Simulation summary

r2SCAN gives an ordered alloy with B substituting for 1 of 16 Si atoms in elemental silicon (Fd-3m, no. 227) (neutral Si15B cell of symmetry F-43m, in tension along [111], other stresses relaxed) a length of the most stretched Si–B bond at 0% tensile strain of 2.101 Å, a length of the most stretched Si–B bond at 1% tensile strain of 2.114 Å, a length of the most stretched Si–B bond at 2.5% tensile strain of 2.131 Å, a length of the most stretched Si–B bond at 5% tensile strain of 2.168 Å, a length of the most stretched Si–B bond at 7.5% tensile strain of 2.222 Å and a length of the most stretched Si–B bond at 10% tensile strain of 2.289 Å. r2SCAN with semicore states predicts that an O atom (bonded to 2 In and 1 Zn at 1.93 to 2.13 Å) in amorphous In-Ga-Zn-O (In:Ga:Zn = 3:1:2) (defect-free, quenched sample 3) (remark: such values missed their lab check; a learned potential made the glass) has an oxygen-17 quadrupolar coupling C_Q of 5.52 MHz. PBEsol gives the Σ3 (110) twist grain boundary in rock-salt TiC (remark: not checked against measurements) a GBE (grain boundary energy) of 2.517 J/m^2. PBEsol + Landauer transport gives Mo substituting for Si at the asymmetric 60° grain boundary (-9 3 4)/(-5 -1 20) in C11b MoSi2 (lowest arrangement found, 1.66 antisite atoms per nm²) (remark: the same calculation in r2SCAN missed its lab check on pure metals' clean boundaries; a lower structure may exist; sensitive to the cell, as the crystal has few channels) an areal resistance of 16.3 fΩ m², an average reflection probability R for electrons incident from the (-9 3 4) grain of 66.7 %, an average reflection probability R for electrons incident from the (-5 -1 20) grain of 72.7 % and an area-normalized Landauer conductance of 0.04289 ×10¹⁵ S/m². r2SCAN gives a Ga atom (bonded to 4 O; 3.25 Å from the defect) at interstitial H (charge -1; as H on metal; nearest metals Ga at 1.7 Å, Ga at 1.8 Å, Ga at 3.2 Å, Ga at 3.3 Å and Ga at 3.6 Å) in amorphous Ga-Zn oxide (Ga:Zn = 2:1) (remark: such values missed their lab check; a learned potential made the glass; usually not the lowest form at this charge; includes a lasting rearrangement of the glass) a ⁷¹Ga quadrupole coupling constant (C_Q) of 23.6 MHz and an asymmetry η_Q of the quadrupole coupling tensor of 0.72. r2SCAN with spin–orbit coupling gives LaAuBi2 (P4/nmm, no. 129) (r2SCAN structure) (remark: without dispersion, so weakly bound layers or chains may lie too far apart) a ρ₀λ product along a (constant mean free path approximation) of 27.8 ×10⁻¹⁶ Ω m², a resistivity–mean free path product for transport along c, constant-λ approximation of 65.2 ×10⁻¹⁶ Ω m² and a product of bulk resistivity and electron mean free path ρ_0λ (constant λ, conductivity averaged over directions) of 34.4 ×10⁻¹⁶ Ω m². scalar-relativistic MP2 predicts that an isolated pair of neutral As and Y atoms (lowest electronic state found, relative to the separate atoms) (remark: not checked against measurements) has an interatomic potential at 0.9 Å of 242.5 eV, an interatomic potential at 1 Å of 159.5 eV, an interatomic potential at 1.1 Å of 105.9 eV, an interatomic potential at 1.2 Å of 70.31 eV, an interatomic potential at 1.3 Å of 46.57 eV and an interatomic potential at 1.5 Å of 20.10 eV. r2SCAN gives an O atom (bonded to 1 In and 2 Zn; to 2 In and 2 Zn without the defect; 2.72 Å from the defect) at interstitial H (charge -1; as a hydroxyl; nearest metals Zn at 2.4 Å, Zn at 2.4 Å, In at 2.5 Å, In at 2.6 Å and Zn at 3.4 Å) in amorphous indium zinc oxide with an atomic In:Zn ratio of 1:3 (remark: such values missed their lab check; a learned potential made the glass; it may ionize in a larger cell; metals trap two of the electrons, and in HSE06 such forms are almost never as stable as charge +1) an oxygen-17 quadrupolar coupling C_Q of -2.35 MHz and an asymmetry η_Q of the quadrupole coupling tensor of 0.49. ωB97X-D3(BJ) gives gaseous CuCp(N2)⁻ (doublet, anion of: (cyclopentadienyl)(dinitrogen)copper) (remark: the ion is at best metastable) a vibrational zero-point energy of 2.399 eV. When CaNi2P2 (I4/mmm) is measured, a = 3.916, c = 9.363 Å. r2SCAN predicts that CaNi2P2 (I4/mmm, no. 139) has a unit-cell edge length a of 3.888 Å and a unit-cell parameter c of 9.322 Å. r2SCAN+rVV10//rev-vdW-DF2 gives the reaction SiCl2N(CH3)2* → SiClN(CH3)2* + Cl* on Si-terminated NbSi2(10-12) (remark: not checked against measurements) a reaction energy with each species adsorbed separately of -0.34 eV. r2SCAN gives the 13 O atoms (those within 4 Å of the defect) at an O vacancy (charge +2; the missing O was bonded to 1 In and 3 Zn; nearest metals Zn at 2.0 Å, Zn at 2.1 Å, In at 2.3 Å, Zn at 2.6 Å and In at 3.2 Å) in amorphous InGaZnO4 (remark: not checked against measurements; a learned potential made the glass; without the cell's charged background, about 0.2 eV higher per unit of positive charge) a mean O 1s ΔBE (initial state, same atoms, defective minus defect-free) of 0.36 eV.